Computed values

MgLaNi2P2 [P-3m1], (11-20) biaxial strain, ε = -1.5% / MACE-MPA-0 (machine-learned potential) (remark: without LO-TO splitting) / highest-frequency Γ mode without LO–TO splitting: 311 cm-1
ordered In0.5Al0.5S0.5Se0.5 [Pm] / rev-vdW-DF2 / formation enthalpy: -0.71 eV atom⁻¹
GaAl3Sb4 [P-4m2] / LDA / atomic volume: 28.2 A^3/atom
ordered Mg0.25Zn0.75O [Pm] / PBEsol (remark: doubtful) / average high-frequency dielectric constant: 4.365 / long-wavelength refractive index n_∞ averaged over polarisation directions: 2.089
Li2ZnBr4 [P-42m] / r2SCAN+D3(BJ) / average high-frequency dielectric constant: 3.006 / long-wavelength refractive index n_∞ averaged over polarisation directions: 1.734 / signed birefringence (n_ε − n_ω): 0.002
BaSb2Al2O7 [R32], +2.4% uniaxial strain along [11-20], other dimensions held / r2SCAN / minimum optical phonon frequency ω_min at the Γ point (imaginary modes negative): 46.74 cm-1 / average high-frequency dielectric constant: 3.215 / long-wavelength refractive index n_∞ averaged over polarisation directions: 1.793
ordered Mg0.6Zn0.2Cd0.2 [Imm2], pressure: 0.5 GPa / r2SCAN / a: 4.599 Å / cell parameter along the b axis: 7.916 Å / c-axis length: 5.652 Å / density: 4.047 g/cm3 / average nearest-neighbor distance: 2.727 Å / minimum first-shell distance around Mg: 2.696 Å
HfZr2Rh6Ga3 [Immm], at 2.5 GPa / r2SCAN / minimum optical phonon frequency ω_min at the Γ point (imaginary modes negative): 101.5 cm-1
Ca2NH [P-3m1] / DD-r2SCANH / computed band gap E_g: 3.04 eV
Sr2ScAlO6 [Fm-3m] / LDA / formation enthalpy: -3.34 eV atom⁻¹
MgPbSSe [C2/m] / r2SCAN+rVV10+SOC / formation enthalpy: -1.04 eV atom⁻¹
In2SnBi2 [C2/m], -1% biaxial strain in the (100) plane / r2SCAN / a: 9.193 Å / cell parameter along the b axis: 5.877 Å / c-axis length: 11.44 Å / density: 8.649 g/cm3 / average nearest-neighbor distance: 3.163 Å / minimum first-shell distance around Sn: 3.086 Å
VWSi2C4 [P3m1] / MACE-MPA-0 (machine-learned potential) (remark: without LO-TO splitting) / highest-frequency Γ mode without LO–TO splitting: 720 cm-1
moissanite-6H (SiC), (11-20) biaxial strain, ε = +3% / PBEsol / strain energy per atom: 30.56 meV atom⁻¹ / ⟨σ_∥⟩ (tension positive): 15.12 GPa
tetradymite (Bi2Te2S), ε_[11-20] = -2%, uniaxial / LDA / atomic volume: 30.0 A^3/atom; vs experimental value: unstrained Bi2Te2S (R-3m): volume 32.48 Å³/atom (diffraction)
ScTiFe4 [F-43m] / HSE12s (remark: doubtful) / computed band gap E_g: 0.00 eV
WCoCuAl [P4mm] / EAM (force field) (remark: doubtful: it relaxed to a cell whose proportions differ from the given one's by over 8%) / bulk modulus B: 157 GPa
Hf3ZrN2 [Amm2] / optB86b-vdW / formation enthalpy: -1.39 eV atom⁻¹
In2AlGaSe4 [Cm] / HSE06 (remark: doubtful: a label or description may not fit the structure that was computed) / c-axis length: 6.396 Å
Rb4I3BrF4 [Amm2] / HISS / computed band gap E_g: 3.23 eV
MgCu2SiS2TeSe [P1] / EV93 / average high-frequency dielectric constant: 7.254 / long-wavelength refractive index n_∞ averaged over polarisation directions: 2.693
MgAl2GeN4 [I-42m] / r2SCAN / minimum optical phonon frequency ω_min at the Γ point (imaginary modes negative): 294.2 cm-1 / average lattice thermal conductivity at 300 K: 92.07 W m-1 K-1 / κ_ph(300 K) perpendicular to the c axis: 93.27 W m-1 K-1 / κ_ph ∥ c at 300 K: 89.68 W m-1 K-1 / directionally averaged lattice thermal conductivity at 300 K without isotope scattering: 104.8 W m-1 K-1
ordered Cd0.5Hg0.5S0.5Te0.5 [Cm] / Stillinger-Weber (force field) / shear modulus (VRH average): 21.07 GPa / Young's modulus (Voigt–Reuss–Hill average): 55.63 GPa / Hill-averaged Poisson ratio: 0.320 / v_L (polycrystal): 3.435 km/s / transverse wave speed c_T in a polycrystalline solid: 1.767 km/s / Debye temperature from elastic constants: 191.6 K
Y2ZnAl3 [P3m1] / HSEsol+SOC / computed band gap E_g: 0.00 eV